Simulation summary

compound  space group  case  theory  remark  result  experiment
GdMgAlTe4  I222  -  r2SCAN meta-GGA  -  theoretical density 5.31 g cm⁻³; signed distance to the hull of all other phases (positive above) 128 meV per atom; cohesive energy per atom 3.60 eV/atom  -
RbInMo$_2$O$_8$ (rubidium indium molybdate)  No. 164  -  HSE06 hybrid DFT  -  V/N 19 Å3/atom  volume 18.62 Å³/atom (diffraction)
Fe$_2$OCl$_4$·4H$_2$O  No. 111  -  r²SCAN+U+rVV10  -  formation energy -1.1 eV/atom  -
BeFe$_6$B$_2$  No. 140  -  r2SCAN meta-GGA  -  highest magnetic moment on any atom 2.58 μ_B; magnetization 1.98 T; unsigned degree of spin polarisation at E$_F$ 49 %; energy of the lowest non-ferromagnetic order relative to the ferromagnetic state 168.6 meV per magnetic atom  -
Cr$_3$Si$_{11}$O$_{16}$Se$_9$  No. 12  -  r²SCAN+rVV10  -  highest magnetic moment on any atom 2.89 μ_B; magnetization 0.00 T; energy of the lowest non-ferromagnetic order relative to the ferromagnetic state -27 meV per magnetic atom  -
Na$_2$CaSiO$_4$ (sodium calcium orthosilicate)  No. 7  -  r2SCAN meta-GGA  -  V/N 14 Å3/atom  Na2CaSiO4 (P213): volume 13.08 Å³/atom (diffraction)
In$_2$Ba$_3$S$_5$Cl$_2$  No. 139  -  r²SCAN+rVV10  -  formation energy -1.8 eV/atom  -
Bi$_6$MgBa$_2$  No. 225  -  r²SCAN+rVV10  -  calculated band gap 0.0 eV  -
V$_4$LiO$_5$  No. 12  -  r2SCAN meta-GGA  -  highest magnetic moment on any atom 1.93 μ_B; magnetization 0.00 T; unsigned degree of spin polarisation at E$_F$ 0.0 %; energy of the lowest non-ferromagnetic order relative to the ferromagnetic state -305 meV per magnetic atom  -
Mn2Cu5Zn  P4/mmm  -  r2SCAN meta-GGA  -  V/N 13 Å3/atom  -
AlTeI  No. 11  -  diffusion Monte Carlo on cohesion (with LDA's fixed nodes)  -  atomisation energy per atom calculated with diffusion QMC 3.10 eV/atom  -
WAg$_2$Te$_4$  No. 121  -  r²SCAN+rVV10  -  calculated band gap 0.6 eV  -
NaAlTe2  I4/mcm  -  G0W0 with the Wannier-Mott model (from r²SCAN)  -  lowest direct excitonic transition energy from G₀W₀ and the Bethe–Salpeter equation 2.61 eV  -
Cr$_2$Lu$_2$O$_7$  No. 92  -  r²SCAN+U  the magnetic order is undecided  highest magnetic moment on any atom 1.55 μ_B; magnetization 0.33 T  -
ReCrFeO$_6$  No. 113  -  r²SCAN+rVV10  -  highest magnetic moment on any atom 3.71 μ_B; magnetization 0.00 T; energy of the lowest non-ferromagnetic order relative to the ferromagnetic state -133 meV per magnetic atom  -
PdHg  P6/mmm  no spin  r2SCAN meta-GGA  -  theoretical density 12.34 g cm⁻³; cohesive energy per atom 2.49 eV/atom; density of states at the Fermi level 0.436 per eV per atom  PdHg (potarite, tetragonal, P4/mmm): density 15.09 g/cm³ (from X-ray cell)
Bi$_2$RbF$_7$  No. 5  -  r²SCAN+rVV10  -  magnetic moment per atom 0.0 Bohr magnetons per atom  -
IrNiPb$_2$O$_6$  No. 160  -  DFT (PBE)  -  magnetic moment per atom 0.0 Bohr magnetons per atom  -
Li$_3$MnO$_4$ (lithium manganate(V))  No. 31  -  DFT (PBE)  -  highest magnetic moment on any atom 1.40 μ_B; magnetization 0.00 T; energy of the lowest non-ferromagnetic order relative to the ferromagnetic state 0.0 meV per magnetic atom  -
Pb$_5$Mg$_7$Rb$_6$  No. 107  -  r2SCAN meta-GGA  -  V/N 39 Å3/atom  -
Ga$_3$CuNi$_2$Zr$_3$  No. 189  -  r2SCAN meta-GGA  -  formation energy -0.6 eV/atom  -
HgSr$_2$P$_2$  No. 139  -  r²SCAN+rVV10  -  V/N 31 Å3/atom  -
Sn$_2$NbZr$_5$  No. 115  -  r2SCAN meta-GGA  the magnetic order is undecided  highest magnetic moment on any atom 0.25 μ_B; magnetization 0.14 T; unsigned degree of spin polarisation at E$_F$ 10 %; energy of the lowest non-ferromagnetic order relative to the ferromagnetic state 4 meV per magnetic atom  -
Ba2Sr2Fe4O11  P4/mmm  -  r2SCAN meta-GGA  -  theoretical density 5.91 g cm⁻³; cohesive energy per atom 5.32 eV/atom; density of states at the Fermi level 0.092 per eV per atom  -